Simulation summary

1. Ru3IrO8 (Cmmm, No. 65): LAK volume 10.9 Å³ per atom
2. Hf3Mo3C2N4 (P3m1, No. 156), +0.75% (11-20) biaxial strain: LDA volume 10.9 Å³ per atom
3. CaNi2P2 (I4/mmm, No. 139): PBEsol volume 13.8 Å³ per atom
4. LaGaO3 (Pm-3m): MACE-MPA-0+D3(BJ) (machine-learned potential) volume 11.8 Å³ per atom; vs experiment: LaGaO3 (Pnma): volume 11.74 Å³/atom (diffraction)
5. TlScSe2 (R-3m): PET-OMAD-S (machine-learned potential) volume 25.0 Å³ per atom
6. YAlP2 (P3m1, No. 156): PBE volume 25.9 Å³ per atom
7. CsRbPtCl6 (F-43m, No. 216), at a pressure of 8 GPa: PET-MAD-S 1.6 (machine-learned potential) volume 22.6 Å³ per atom
8. In6AsSb5 (Cm): r²SCAN volume 34.1 Å³ per atom
9. Ba2YCu5S6 (C2/m, No. 12): PBE volume 20.6 Å³ per atom
10. cubic barium stannate, -1.2% (110) biaxial strain: rigid-ion Morse (force field) volume 13.8 Å³ per atom; vs experiment: unstrained BaSnO3 (Pm-3m): volume 13.87 Å³/atom (diffraction)
11. LiCa2Mg (Fm-3m, No. 225): PET-OMAD-S (machine-learned potential) volume 30.4 Å³ per atom
12. Ca2TiTaO6 (I4/m): MACE-MPA-0 (machine-learned potential) volume 12.2 Å³ per atom